Computed values

## C24H10F24N10Co2 [P-1]
rVV10 results
calculated minimum direct energy gap: 1.767 eV

## HgSeTe4Zn4 [P1]
hybrid DFT (HSE06) results
calculated minimum direct energy gap: 1.588 eV

## CdHg3S4 [P-43m], -3% biaxial strain in the (110) plane
r2SCANh results
calculated minimum direct energy gap: 0.700 eV

## H4PbNCl3 [R3]
DD-r2SCANH results
calculated minimum direct energy gap: 4.882 eV

## Cl6MgTi [R-3]
hybrid DFT (HSE06) results
calculated minimum direct energy gap: 3.269 eV
median optical transition energy E_med: 7.722 eV

## Ga2Al2NAs3 [P-4m2], +1.5% biaxial strain in the (001) plane
N12-SX results
calculated minimum direct energy gap: 1.405 eV
median optical transition energy E_med: 5.323 eV

## BaCuPS4 [I-4], +3% equibiaxial strain in (001)
Hartree-Fock results
calculated minimum direct energy gap: 10.32 eV

## Al2O7Ti2 [C2/c], [001] axis strained uniaxially by +1.5%
hybrid DFT (HSE06) results
calculated minimum direct energy gap: 5.470 eV

## scheelite-type CaMoO4, +4.5% shear, axes [110] and [001]
ωB97X results
calculated minimum direct energy gap: 10.20 eV
observed: unstrained CaMoO4 (tetragonal scheelite, I41/a): band gap 4.5 eV (single crystal, optical absorption)

## GaO8Pb4Ta [Cmmm], under 2 GPa
hybrid DFT (HSE06) results
calculated minimum direct energy gap: 2.658 eV
orientationally averaged effective hole mass (harmonic average): 0.493 m_0

## C6H10Cl4N4Pt [P-1], under 1 GPa
MS0 results
calculated minimum direct energy gap: 2.814 eV

## Mg3O8Si2Sn [C2/m], -1% equibiaxial strain in (100)
evGW0@PBEsol results
calculated minimum direct energy gap: 4.265 eV

## AgO7ScV2 [C2]
DFT-PBEsol results
calculated minimum direct energy gap: 1.945 eV

## monoclinic O3Y2 [C2/m], (010)-plane biaxial strain: +4.5%, cell clamped out of plane
hybrid DFT (HSE06) results
calculated minimum direct energy gap: 5.516 eV
observed: unstrained O3Y2 (Ia-3): band gap 5.6 eV (approximate)

## S2Se2Te2W3 [P3m1]
rev-vdW-DF2 results
remark: doubtful: the gap is so narrow that the bands may be crossed or inverted
calculated minimum direct energy gap: 0.203 eV

## h-BN, uniaxially strained by +1.5% along [1-100], zero transverse strain
hybrid DFT (HSE06) results
calculated minimum direct energy gap: 4.735 eV
observed: BN (hexagonal (layered), P63/mmc): smallest direct gap 6.42 eV (film, 300 K, photocurrent excitation spectroscopy)